Calculated properties

CrFeCuIn (space group P4mm, No. 99), at 4 GPa
functional: DFT-PBEsol
remark: not the ground state
volume change: -3.114 %

PtCoGeSi (space group P21)
functional: PET-OMat-S (machine-learned potential)
E_f: -0.3 eV/atom

Ni4Co4CN (space group P4/mmm, No. 123)
functional: DFT-r2SCAN
density of states at the Fermi level: 0.882 states/eV per atom
spin polarization ratio near the Fermi energy: -74.64 %
largest on-site spin moment: 2.082 μ_B

Ge4Se3S (space group Pm-3m, No. 221)
functional: rSCAN
bulk modulus K: 64 GPa

K2CoFeF7 (space group Imma, No. 74)
functional: PBE+U
cell volume per atom: 15 Å^3/atom

Fe3NiB2 (space group Fmm2), -3% uniaxial strain along [001], other dimensions held
functional: DFT-PBEsol
remark: doubtful
ΔE vs. the undeformed cell: 11.83 meV atom⁻¹

alpha-lithia, -1% biaxial strain in the (111) plane
functional: GW (G0W0@PBE)
computed VBM–CBM gap: 7.4 eV
experimental value: unstrained Li2O (Fm-3m): band gap 8.0 eV (single crystal)

Sc4Te2Se (space group R-3m, No. 166)
functional: DFT-PBE
density of states within about 0.2 eV of the Fermi energy: 1.016 states/eV per atom

GeSi3 (space group Pmn21, No. 31), +1.5% biaxial strain in the (001) plane
functional: DFT-PBEsol
remark: without LO-TO splitting
ω_max(Γ): 481 cm-1
experimental value: Si0.75Ge0.25 (diamond-type random alloy, Fd-3m): highest zone-centre phonon 502 cm⁻¹ (film, 300 K, Raman scattering)

MgCu2-type CaAl2
functional: DFT (LDA)
VRH Poisson's ratio: 0.192
polycrystalline P-wave velocity: 6.842 km s⁻¹
polycrystalline transverse sound velocity: 4.224 km s⁻¹
Debye temperature from elastic constants: 510.2 K

W2TiVO8 (space group Pmmm)
functional: DFT (LDA)
remark: doubtful
density of states within about 0.4 eV of the Fermi energy: 0.601 states/eV per atom

lead titanium oxide (space group Amm2, No. 38), on the lattice of BaTiO3
functional: MS2
computed lowest direct band-gap energy E_dir: 2.205 eV

WMoSe4, two-dimensional (2D) nanosheet
functional: DFT-PBE
computed lowest direct band-gap energy E_dir: 1.549 eV

PbNdZnTaO6 (space group F-43m, No. 216), at 20 GPa
functional: MACE-MPA-0 (machine-learned potential)
cell volume per atom: 12 Å^3/atom

TaPb2CGe2 (space group P3m1, No. 156), at 1.5 GPa
functional: DFT-PBE
cell volume per atom: 22 Å^3/atom

Al8P3NAs4 (space group R3m, No. 160)
functional: GFN1-xTB (tight binding)
Hill-averaged shear modulus G_H: 30.13 GPa
E_Hill: 78.87 GPa
stiffness matrix element C11: 116.8 GPa
stiffness matrix element C12: 50.31 GPa
stiffness matrix element C13: 40.95 GPa
stiffness matrix element C33: 120.8 GPa